At the MN12-SX level, beta-tellurium trioxide (under biaxial strain of +1.2% in the (0001) plane) shows a calculated E_gap of 3.17 eV. As measured, unstrained TeO3 (R-3c) has a band gap of 3.1 eV (reanalysis of a published diffuse reflectance spectrum).

At the PBEsol level, MgZn2S3 [No. 186] (constrained to the CdZn2S3 lattice) shows a calculated E_gap of 2.17 eV.

At the HSE06 level, Zr3S4Se2 [No. 8] shows a calculated E_gap of 1.43 eV.

At the HSEsol level, Ga4Al3As3Sb4 [No. 160] shows a calculated E_gap of 0.28 eV.